First-principles data

AuBiS2 (#156) / HSE / calculated direct gap E_g^dir: 0.83 eV
BiSb3Te6 (#160) / HSE / calculated direct gap E_g^dir: 0.54 eV; vs lab value: BiSb3Te6 (alloy, R-3m): band gap = 0.17 eV (FTIR absorption edge)
Ca2GeSe4 (#62) / HSE / calculated direct gap E_g^dir: 2.88 eV
manganous fluoride (MnF2) (#29) / r2SCAN+U / calculated direct gap E_g^dir: 3.97 eV; vs lab value: MnF2 (rutile, P42/mnm): band gap = 9.0 eV
HfTiO4 (Pbcn) / HSE / calculated direct gap E_g^dir: 4.02 eV / calculated band gap including spin-orbit coupling: 4.01 eV; vs lab value: HfTiO4 (orthorhombic, Pbcn): optical gap = 3.42 eV (film, annealed, indirect allowed transition, XPS Hf:Ti 0.38:0.62, optical absorption)
Al2CdSb4Sn (#82) / HSE / calculated direct gap E_g^dir: 0.74 eV
CaCs2O6P2 (#166) / HSE / calculated direct gap E_g^dir: 7.28 eV / calculated band gap including spin-orbit coupling: 6.68 eV
MgO3Pd (#14) / HSE / calculated direct gap E_g^dir: 2.97 eV
ZnTe (F-43m) / HSE / calculated direct gap E_g^dir: 2.32 eV; vs lab value: band gap = 2.25 eV (zinc blende)
copper monoxide (CuO) (#55) / r2SCAN+U / calculated direct gap E_g^dir: 1.07 eV
AuAlO2 (R-3m) / HSE / calculated direct gap E_g^dir: 2.67 eV / calculated band gap including spin-orbit coupling: 1.68 eV
Na3Li3As2 (P-3m1) / HSE / calculated direct gap E_g^dir: 1.29 eV